First-principles data

Q: What does r²SCAN give for Pd3Te8 (R-3) (at 8 GPa)?
A: The lattice constant a is 9.168 Å, the lattice constant c is 10.55 Å, the density is 8.690 g/cm³, the mean distance to the nearest neighbour is 2.644 Å, the shortest distance from Te to its first shell of neighbours is 2.638 Å and the longest distance from Te to its first shell of neighbours is 3.078 Å.

Q: What does PBEsol give for ordered YSc$_{0.5}$Ga$_{0.5}$N$_{2}$ (Cmmm) (at the lattice parameters of Y$_{2}$ScInN$_{4}$)?
A: The mean distance to the nearest neighbour is 2.269 Å and the mean distance from the Ga site to its 6 nearest neighbours is 2.373 Å.

Task: estimate the LAK result for AsAuSr (P$\bar{6}$m2).
Answer: density of states within about 0.2 eV of the Fermi level 0.035 states/eV per atom

Q: What does rVV10 give for C$_{40}$H$_{60}$N$_{2}$O$_{6}$ (P$\bar{1}$) (2 GPa) (remark: doubtful)?
A: The lattice constant c is 16.25 Å.
When C40H60N2O6 (P-1) is measured, a = 5.097, b = 10.746, c = 16.604 Å (single crystal, 120 K, single-crystal X-ray diffraction, on the paper's own axes).

Q: What does PET-OMat-S (machine-learned potential) give for Al$_{3}$BN$_{4}$ (Imm2)?
A: The energy of formation is -1.05 eV/atom.

Q: What does HSE06 give for HfPd2In (P4/mmm) (+1.5% uniaxial strain along [100])?
A: The density of states within about 0.2 eV of the Fermi level is 0.351 states/eV per atom, the mean Fermi velocity is 5.292 10⁵ m/s, the energy relative to the unstrained cell is 0.743 meV/atom and the uniaxial stress, positive in tension is 1.043 GPa.

Task: estimate the HSE06+D3(BJ) result for C$_{14}$H$_{10}$N$_{4}$O$_{4}$ (P$\bar{1}$) (-1.6% [100] uniaxial strain).
Answer: calculated band gap 4.23 eV

Task: estimate the rSCAN result for CaO (calcium oxide) (Pm$\bar{3}$m) (4 GPa).
Answer: hole mass (harmonic mean over directions) 0.731 m_e

Task: estimate the PBEsol result for CaGeH$_{6}$ (R$\bar{3}$).
Answer: energy of formation 0.02 eV/atom

Task: estimate the r²SCAN result for Sr2CPNIBr (Pm) (on the lattice of Ba2CPNIBr).
Answer: mean electron mass 0.54 m_e

Q: What does LDA give for NbAl4 (I4/m)?
A: The density of states within about 0.2 eV of the Fermi level is 0.542 states/eV per atom.

Task: estimate the r2SCAN+rVV10 result for Ge$_{2}$I$_{6}$Sr (C2/m) (under biaxial strain of -1% in the (001) plane).
Answer: mean electron mass 0.46 m_e

Task: estimate the PBEsol result for ordered Cd$_{0.5}$Hg$_{0.5}$S$_{0.5}$Te$_{0.5}$ (P3m1).
Answer: volume 29.6 Å³/atom

Task: estimate the GLLB-SC result for BiF$_{6}$Tl (Fm$\bar{3}$m) (uniaxially strained by +2.4% along [001], zero transverse strain) (remark: doubtful: the differences between the cells may be largely numerical noise or rounding).
Answer: mean electron mass 0.52 m_e

Q: What does PBEsol give for AlAs$_{4}$B$_{3}$ (Amm2)?
A: The shear modulus (Hill average) is 80.23 GPa, the Young's modulus (Hill average) is 193.9 GPa, the Poisson's ratio (Hill average) is 0.208, the Vickers hardness (empirical estimate) is 12.12 GPa and the longitudinal speed of sound in a polycrystal is 6.823 km/s.

Q: What does rVV10 give for Ag2Se3 (R-3m)?
A: The calculated band gap is 0.00 eV.

Task: estimate the r2SCAN+D3(BJ) result for β-vanadium pentoxide (+2% [010] uniaxial strain).
Answer: volume 11.2 Å³/atom
Experiment gives unstrained V2O5 (Pmmn) a volume of 12.80 Å³/atom (292 K, diffraction).

Task: estimate the AM05 result for Ag$_{2}$Ca$_{2}$Ga$_{7}$La (R$\bar{3}$m) (at the lattice parameters of Ca$_{2}$LaAg$_{2}$Al$_{7}$).
Answer: density of states within about 0.4 eV of the Fermi level 0.385 states/eV per atom

Task: estimate the LDA result for H$_{3}$LiO$_{2}$ (C2/m) (under biaxial strain of +1.5% in the (001) plane, other dimensions fixed).
Answer: mean electron mass 0.53 m_e

Task: estimate the rMS-RPBEl result for AlCu$_{6}$Ge (P4/mmm) (at the lattice parameters of Cu$_{6}$InGe).
Answer: density of states within about 0.2 eV of the Fermi level 0.311 states/eV per atom

Task: estimate the SCAN+rVV10 result for Co$_{5}$Ge (P$\bar{3}$m1).
Answer: density of states within about 0.2 eV of the Fermi level 0.708 states/eV per atom, spin polarisation near the Fermi level -54.47 % and largest spin moment on one atom 2.019 μB

Task: estimate the r²SCAN result for Br$_{5}$ClK$_{2}$Zr (I4mm).
Answer: energy of formation -1.99 eV/atom

Task: estimate the MACE-MPA-0 (machine-learned potential) result for Co$_{7}$GeSi$_{6}$ (P4/mmm).
Answer: energy of formation -0.39 eV/atom

Q: What does r²SCAN give for Cr2Se3 (P-31c)?
A: The volume is 20.4 Å³/atom.
Measurements on Cr2Se3 (R-3) find a volume of 19.49 Å³/atom (diffraction).